First-principles data

C₁₁H₆Fe₃N₂O₈S₂ (#2) | r2SCAN+rVV10 | average volume per atom: 13.0 Å³/atom
NaCr3Se3 (P63/m) | r²SCAN | average volume per atom: 20.8 Å³/atom
Br₅Ca₄N (#12) | r2SCAN+rVV10 | average volume per atom: 26.3 Å³/atom
Pd₉VY₂ (#123) | r²SCAN | average volume per atom: 16.3 Å³/atom
CaGaGeIr₂ (#129) | r²SCAN | average volume per atom: 17.9 Å³/atom
Fe₂Pt₉Zn (#123) | r²SCAN | average volume per atom: 14.7 Å³/atom
O₃PbZr (#148) | r2SCAN+rVV10 | average volume per atom: 16.4 Å³/atom [observed: O3PbZr (Pbam): volume = 14.27 Å³/atom (100 K, diffraction)]
Co₃Cu₂Mn₃O₁₆ (#8) | r2SCAN+U | average volume per atom: 9.9 Å³/atom
Ga₃La₂Pd₄Sn (#115) | r²SCAN | average volume per atom: 20.4 Å³/atom
Al₅Ca₂Zn₃ (#115) | r²SCAN | average volume per atom: 19.6 Å³/atom
RbMnThSe3 (Cmcm) | r2SCAN+rVV10 | average volume per atom: 29.3 Å³/atom
Na3NdTm2Se6 (C2/m) | r2SCAN+rVV10 | average volume per atom: 25.2 Å³/atom
Cl₆CsNaSr₂ (#146) | r2SCAN+rVV10 | average volume per atom: 32.2 Å³/atom
Br₄Cs₂F₂Np (#12) | r2SCAN+rVV10 | average volume per atom: 32.3 Å³/atom
CrHfIr₂ (#123) | r²SCAN | average volume per atom: 15.6 Å³/atom
La2Pt4As3P (P-4m2) | r²SCAN | average volume per atom: 19.4 Å³/atom